{"compound": "Ti3AlB4", "space_group": "No. 187", "method": "r²SCAN+rVV10", "cell volume per atom [Å^3/atom]": 10.7}
{"compound": "Cd5OS4", "space_group": "No. 82", "method": "r²SCAN+D4", "cell volume per atom [Å^3/atom]": 22.9}
{"compound": "Ba3Bi4O12", "space_group": "Im-3m", "method": "DFT-r2SCAN", "cell volume per atom [Å^3/atom]": 16.5}
{"compound": "LaNiSbO", "space_group": "P4/nmm", "method": "DFT-r2SCAN", "cell volume per atom [Å^3/atom]": 19.4}
{"compound": "Sr2HfS4", "space_group": "No. 61", "method": "DFT-r2SCAN", "cell volume per atom [Å^3/atom]": 26.0}
{"compound": "CuV2O6", "space_group": "No. 2", "method": "r²SCAN+U", "cell volume per atom [Å^3/atom]": 12.3}
{"compound": "TmRhZn", "space_group": "No. 62", "method": "DFT-r2SCAN", "cell volume per atom [Å^3/atom]": 17.9}
{"compound": "Ag2HgSiO4", "space_group": "Pmn21", "method": "DFT-r2SCAN", "cell volume per atom [Å^3/atom]": 14.3}
{"compound": "ScZr2N2", "space_group": "No. 166", "method": "DFT-r2SCAN", "cell volume per atom [Å^3/atom]": 14.3}
{"compound": "Au5Pb", "space_group": "No. 216", "method": "r²SCAN+rVV10", "cell volume per atom [Å^3/atom]": 19.8}
{"compound": "Fe5Pt4", "space_group": "No. 139", "method": "DFT-r2SCAN", "cell volume per atom [Å^3/atom]": 13.7}
{"compound": "ZnAlSbTe", "space_group": "No. 31", "method": "r²SCAN+rVV10", "cell volume per atom [Å^3/atom]": 28.7}
{"compound": "La3HfBi5", "space_group": "No. 193", "method": "DFT-r2SCAN", "cell volume per atom [Å^3/atom]": 30.7, "experimental value": "volume = 29.77 Å³/atom (293 K, diffraction)"}
{"compound": "BaIr2Zn2", "space_group": "No. 139", "method": "DFT-r2SCAN", "cell volume per atom [Å^3/atom]": 20.1}
{"compound": "Bi3Se2Br", "space_group": "No. 139", "system": "no spin", "method": "r²SCAN+rVV10", "cell volume per atom [Å^3/atom]": 30.8}
{"compound": "HgGa4Sb4Te", "space_group": "R3m", "method": "DFT-r2SCAN", "cell volume per atom [Å^3/atom]": 30.0}
{"compound": "Sr3Ge2B6O16", "space_group": "No. 2", "method": "r²SCAN+rVV10", "cell volume per atom [Å^3/atom]": 10.8, "experimental value": "volume = 10.87 Å³/atom (293 K, diffraction)"}
{"compound": "Zn16Si8O31S", "space_group": "P1", "method": "r²SCANh", "cell volume per atom [Å^3/atom]": 11.5}
{"compound": "NiCu2Zn", "space_group": "No. 123", "method": "DFT-r2SCAN", "cell volume per atom [Å^3/atom]": 11.5, "experimental value": "volume = 12.01 Å³/atom (diffraction)"}
{"compound": "Zr2BS MAX phase", "method": "r²SCAN+rVV10", "cell volume per atom [Å^3/atom]": 16.4}
{"compound": "Pb7PdGa16Te16Se16", "space_group": "P1", "method": "HSEsol", "cell volume per atom [Å^3/atom]": 28.7}
{"compound": "InSbSe3", "space_group": "No. 36", "method": "r²SCAN+rVV10", "cell volume per atom [Å^3/atom]": 29.0}
{"compound": "MoZn5", "space_group": "No. 65", "method": "DFT-r2SCAN", "cell volume per atom [Å^3/atom]": 14.0}
{"compound": "Li2NiOF2", "space_group": "P4/nmm", "method": "r²SCAN+rVV10", "cell volume per atom [Å^3/atom]": 8.4}